Calculated properties

1. Lu4FeZn3 (space group #123): r²SCAN+rVV10 calculated band gap 0.00 eV
2. ordered In0.5Ga0.5P0.5Sb0.5 (space group #160): DFT (PBEsol) volume 27.0 Å³ per atom
3. La2Ni4Sb2CN (space group C2/m), +1.5% uniaxial strain along [010], other dimensions held: DFT (PBEsol) calculated band gap 0.00 eV
4. ordered Sr0.8Ba0.2S (space group #139): r2SCAN meta-GGA elastic Debye temperature 317.1 K
5. chalcopyrite MgGeAs2, pressurized to 1 GPa: GLLB-SC hole mass (harmonic mean over directions) 0.222 m_e
6. W2Mo2CrC5 (space group #8): PET-OMat-S (machine-learned potential) volume 10.1 Å³ per atom
7. La3Cu4Sn4 (space group I-43m): DFT (PBEsol) volume 22.6 Å³ per atom
8. CaSn3Zn2O6 (space group Cmm2): rev-vdW-DF2 hole mass (harmonic mean over directions) 0.731 m_e
9. Cr4CoNiB4 (space group #47): r2SCAN meta-GGA density of states within about 0.2 eV of the Fermi level 0.642 states/eV per atom
10. La3Pt2AuIn3 (space group #189): r2SCAN meta-GGA volume 24.4 Å³ per atom
11. Ba2TiRuO6 (space group #139): r2SCAN meta-GGA density of states within about 0.4 eV of the Fermi level 0.232 states/eV per atom, spin polarisation near the Fermi level -98.40 %, largest spin moment on one atom 1.247 μB
12. Cs3KRb2O6 (space group #44): HSE06 hybrid DFT calculated band gap 3.32 eV
13. Pd5Ag (space group #12): EAM (force field) volume 15.0 Å³ per atom
14. ZrPt2S6 (space group #12): B3PW91 calculated band gap 2.07 eV
15. In2ZrSnF10 (space group #12): r2SCAN meta-GGA (remark: doubtful: it includes the strain energy of another functional's geometry) energy of formation -2.89 eV per atom
16. BaH4O2Br2 (space group #12): MACE-MPA-0 (machine-learned potential) (remark: doubtful: it relaxed to a cell whose proportions differ from the given one's by over 8%) energy of formation -1.57 eV per atom [experiment: BaH4O2Br2 (C2/c): formation enthalpy -1366 kJ/mol (table of standard values taken from Lange's Handbook)]